{"compound": "MoHf3N4", "space_group": "Pmm2, #25", "method": "WC", "density of states within about 0.2 eV of the Fermi level [states/eV per atom]": 0.388}
{"compound": "AlIrRuHf", "space_group": "F-43m, #216", "method": "MACE-MPA-0 (machine-learned potential)", "volume [Å³/atom]": 15.5}
{"compound": "HgCdS2", "space_group": "C2, #5", "method": "DFT (r2SCAN)", "longest distance from S to its first shell of neighbours [Å]": 2.761}
{"compound": "Sn2AgCuSc2S6", "space_group": "Cm, #8", "method": "DFT (LDA)", "remark": "doubtful: it includes the strain energy of another functional's geometry", "formation energy [eV/atom]": -1.05}
{"compound": "ZnCsP", "space_group": "P6_3/mmc, #194", "method": "DFT (LDA)", "bulk modulus [GPa]": 43}
{"compound": "copper(II) oxide (CuO)", "space_group": "F-43m, #216", "system": "uniaxially strained by +2.4% along [110]", "method": "DFT (PBEsol)", "lowest optical phonon at the zone centre (negative if imaginary) [cm⁻¹]": 320.8}
{"compound": "Ni2Ce3O6", "space_group": "I4/mmm, #139", "method": "DFT (PBEsol)", "density of states within about 0.4 eV of the Fermi level [states/eV per atom]": 1.457, "spin polarisation near the Fermi level [%]": 49.82, "largest spin moment on one atom [μB]": 0.483}
{"compound": "SrNiCuAl", "space_group": "R3m", "method": "DFT (PBEsol)", "remark": "without LO-TO splitting", "highest zone-center phonon frequency [cm-1]": 345}
{"compound": "K4OBrI", "space_group": "I4mm, #107", "method": "DFT (r2SCAN)", "remark": "doubtful", "hole mass (harmonic mean over directions) [m_e]": 1.700}
{"compound": "Bi4Zr4ZnMg3", "space_group": "I4mm, #107", "method": "DFT (LDA)", "density of states within about 0.4 eV of the Fermi level [states/eV per atom]": 0.440}
{"compound": "CdLiCsTe2", "space_group": "I-4m2, #119", "method": "PBEsol+D3(BJ)", "formation energy [eV/atom]": -0.93}
{"compound": "Ca2LaN2", "space_group": "R-3m", "method": "DFT (LDA)", "theoretical band gap [eV]": 0.00}
{"compound": "AuCs4Br2Cl", "space_group": "P2/m, #10", "method": "PBEsol+SOC", "remark": "doubtful: it includes the strain energy of another functional's geometry", "formation energy [eV/atom]": -1.46}
{"compound": "AlIn4As3Sb2", "space_group": "R3m, #160", "system": "(0001)-plane biaxial strain: -0.75%", "method": "optB88-vdW", "density of states within about 0.2 eV of the Fermi level [states/eV per atom]": 0.038}
{"compound": "BiTlMgCl6", "space_group": "P312, #149", "system": "(11-20)-plane biaxial strain: +2.4%", "method": "DFT (PBEsol)", "volume [Å³/atom]": 31.0}
{"compound": "MgCa2N6C6O6", "space_group": "R-3, #148", "method": "DFT (PBEsol)", "volume [Å³/atom]": 10.0}
{"compound": "Na2CsSbSe2S2", "space_group": "Fmm2, #42", "method": "DFT (LDA)", "remark": "doubtful: it includes the strain energy of another functional's geometry", "energy of mixing from CsNa2SbSe4 and CsNa2SbS4 in the I-42m structure [meV/atom]": -2.022}
{"compound": "L12 Ir3Hf", "system": "strained +0.75% in shear between [001] and [110]", "method": "PET-OMat-S (machine-learned potential)", "lowest optical phonon at the zone centre (negative if imaginary) [cm⁻¹]": 122.0}
{"compound": "orthorhombic perovskite yttrium indium oxide", "system": "P = 6 GPa", "method": "r2SCAN+D3(BJ)-ATM", "volume [Å³/atom]": 12.4, "experiment": "YInO3 (P63cm) at ambient pressure: volume = 13.86 Å³/atom (diffraction)"}
{"compound": "BiBa4AsO8", "space_group": "Cmmm, #65", "system": "uniaxially strained by -0.75% along [100]", "method": "DFT (r2SCAN)", "theoretical band gap [eV]": 2.02}
{"compound": "chalcopyrite zinc silicon nitride", "system": "(001)-plane biaxial strain: -0.5%", "method": "DFT (PBEsol)", "energy relative to the unstrained cell [meV/atom]": 0.561, "mean in-plane stress, positive in tension [GPa]": -1.416}
{"compound": "Ba3P2O2S6", "space_group": "P-3m1, #164", "method": "DFT (r2SCAN)", "volume [Å³/atom]": 24.8}
{"compound": "2H-silver aluminum oxide", "method": "PET-OMAD-S (machine-learned potential)", "mean lattice thermal conductivity at 300 K [W/(m K)]": 39.09, "lattice thermal conductivity across the c axis at 300 K [W/(m K)]": 42.69, "lattice thermal conductivity along the c axis at 300 K [W/(m K)]": 31.90, "mean lattice thermal conductivity at 300 K with a single isotope of each element [W/(m K)]": 39.56}
{"compound": "GaCu2BaGe", "space_group": "I-4m2, #119", "method": "LDA (VWN)", "density of states within about 0.2 eV of the Fermi level [states/eV per atom]": 0.563}
{"compound": "HfTaSe2Te2", "space_group": "P2/m", "method": "rev-vdW-DF2", "remark": "without LO-TO splitting", "highest zone-center phonon frequency [cm-1]": 217}
{"compound": "SnLiNaO3", "space_group": "C2, #5", "method": "SevenNet-0 (machine-learned potential)", "remark": "doubtful: the cell and its end members may not have kept one structure", "energy of mixing from Na2SnO3 and Li2SnO3 in the C2/c structure [meV/atom]": 36.42}
{"compound": "zincblende indium(III) nitride", "system": "P = 2.5 GPa", "method": "vdW-DF3-opt2", "volume [Å³/atom]": 15.6, "experiment": "InN (P63mc) at ambient pressure: volume = 15.39 Å³/atom (diffraction)"}
{"compound": "WMoIrAl", "space_group": "F-43m", "method": "DFT (LDA)", "volume [Å³/atom]": 14.5}
{"compound": "Sc2SbAsO6", "space_group": "R3m, #160", "system": "(10-10)-plane biaxial strain: +1.6%", "method": "DFT (r2SCAN)", "volume [Å³/atom]": 15.0}
{"compound": "Al3Fe4", "space_group": "I4/mmm, #139", "system": "uniaxially strained by +3% along [001]", "method": "DFT (PBEsol)", "net magnetic moment [μB/atom]": 1.03}
{"compound": "Ga2PtCuSr", "space_group": "I-4m2, #119", "method": "optPBE-vdW", "volume [Å³/atom]": 20.4}
{"compound": "InGa2P2As", "space_group": "I-4m2", "system": "at 3 GPa", "method": "hybrid DFT (HSE06)", "theoretical smallest direct gap [eV]": 1.853}